DFT results

Calculations on trigonal BiMoBaO6 [P312] with DFT-r2SCAN yield a mean atomic volume of 16.7 Å^3/atom. Calculations on scheelite-type MoCaO4 [I41/a] with SevenNet-0 (machine-learned potential) yield a mean atomic volume of 13.6 Å^3/atom. Experimentally, it has a volume of 12.99 Å³/atom (298 K, diffraction). Calculations on rhombohedral Pd6Se [R-3m] with DFT-r2SCAN yield a mean atomic volume of 15.4 Å^3/atom. With DFT-r2SCAN, we obtain for BeSiSb2 [Amm2] a mean atomic volume of 24.7 Å^3/atom. Calculations on KIn2TiCl6 [R3] (-3% uniaxial strain along [1-100]) with PET-OMat-S (machine-learned potential) yield a mean atomic volume of 31.3 Å^3/atom. With DFT-r2SCAN, we obtain for CuAuSn [I4/mmm] (+3.6% uniaxial strain along [100]) a mean atomic volume of 18.3 Å^3/atom. Calculations on tetragonal Sn3MgO4 [P4mm] (under an applied pressure of 2 GPa) with MACE-MPA-0+D3(BJ) (machine-learned potential) yield a mean atomic volume of 16.4 Å^3/atom. Calculations on CuPt-ordered InAs0.5Sb0.5 with rMS-RPBEl yield a mean atomic volume of 32.5 Å^3/atom. Calculations on rhombohedral NiBaBr6 [R-3m] with DFT (LDA) yield a mean atomic volume of 25.9 Å^3/atom. With DFT (LDA), we obtain for orthorhombic Al2Ga3InN6 [C222] (biaxially strained by -1% in the (001) plane) a mean atomic volume of 11.4 Å^3/atom. Calculations on hexagonal Co3Ru [P-6m2] with PET-OMat-S (machine-learned potential) yield a mean atomic volume of 11.7 Å^3/atom. With OFR2, we obtain for Nb2CSb MAX phase [P63/mmc] a mean atomic volume of 15.7 Å^3/atom. With DFT-HSE06, we obtain for monoclinic Ni3PdTi2HfAs4 [Pm] a mean atomic volume of 15.4 Å^3/atom. With GFN1-xTB (tight binding), we obtain for Mo3Se4 [R-3] a mean atomic volume of 22.9 Å^3/atom. In the lab, Mo3Se4 (R-3) shows a volume of 21.06 Å³/atom (diffraction). With r2SCAN+D3(BJ), we obtain for trigonal SiSe2 [P-3m1] a mean atomic volume of 21.5 Å^3/atom. In experiments on SiSe2 (Ibam), the volume is 28.28 Å³/atom (diffraction). Calculations on C4H5BrN2O [P-1] (at 1 GPa) with r2SCAN+D3(BJ) yield a mean atomic volume of 10.1 Å^3/atom. Experimentally, C4H5BrN2O (P-1) at ambient pressure has a volume of 11.53 Å³/atom (293 K, diffraction). With DFT-PBEsol, we obtain for tetragonal Mo4W4Ta [I4/mmm] a mean atomic volume of 15.7 Å^3/atom. With DFT-PBEsol, we obtain for rhombohedral Hf4Y3LaO14 [R-3m] (biaxially strained by -1% in the (0001) plane) a mean atomic volume of 12.9 Å^3/atom. With DFT-HSE06, we obtain for orthorhombic Al5Ni6Si [Cmmm] a mean atomic volume of 11.6 Å^3/atom. With PET-OMat-S (machine-learned potential), we obtain for monoclinic Ni2PdPt2Fe2 [C2/m] a mean atomic volume of 12.8 Å^3/atom. Calculations on hexagonal Sc2Te [P63mc] with DFT-r2SCAN yield a mean atomic volume of 26.5 Å^3/atom. With PET-OMAD-S (machine-learned potential), we obtain for rhombohedral In2S3 [R-3c] (-0.5% uniaxial deformation along [11-20]) a mean atomic volume of 22.0 Å^3/atom. Experimentally, unstrained In2S3 (R-3c) has a volume of 21.83 Å³/atom (diffraction). With DFT-HSE06, we obtain for trigonal Ti6O [P-31m] a mean atomic volume of 15.0 Å^3/atom. In the lab, Ti6O (P-31m) shows a volume of 15.43 Å³/atom (diffraction). With r2SCAN+D3(BJ), we obtain for monoclinic Si2H2Cl4 [P21/c] a mean atomic volume of 23.0 Å^3/atom. Calculations on monoclinic ordered CdPb4Se1.5S0.5Te3 [Pm] with DFT-PBEsol (remark: doubtful: the cells may differ in a second way, such as a distortion that only some of them made, so their differences needn't come from the stated change) yield a mean atomic volume of 32.5 Å^3/atom. Calculations on cubic SiN2 [Pa-3] (+1.2% uniaxial deformation along [001]) with DFT-PBEsol yield a mean atomic volume of 7.4 Å^3/atom. Calculations on B-Ta2O5 (+0.75% uniaxial deformation along [100]) with TM yield a mean atomic volume of 12.0 Å^3/atom. In the lab, unstrained Ta2O5 (Pmmm) shows a volume of 12.73 Å³/atom (diffraction). With DFT-r2SCAN, we obtain for tetragonal VLaO4 [I41/amd] (+1% uniaxial deformation along [100]) a mean atomic volume of 15.3 Å^3/atom. When unstrained VLaO4 (P21/c) is measured, the volume is 13.90 Å³/atom (293 K, diffraction). Calculations on hexagonal In5C3N [P63mc] (biaxially strained by -0.75% in the (10-10) plane) with vdW-DF2 yield a mean atomic volume of 18.6 Å^3/atom. With BEEF-vdW, we obtain for trigonal NiS2 [P-3m1] a mean atomic volume of 16.7 Å^3/atom. Experiment gives NiS2 (Pa-3) a volume of 15.24 Å³/atom (135 K, diffraction). With DFT-PBEsol, we obtain for trigonal Al2TiLa3O9 [P-3m1] (under an applied pressure of 6 GPa) a mean atomic volume of 10.9 Å^3/atom. With MS0, we obtain for cubic CoRuZrHf [F-43m] a mean atomic volume of 16.6 Å^3/atom.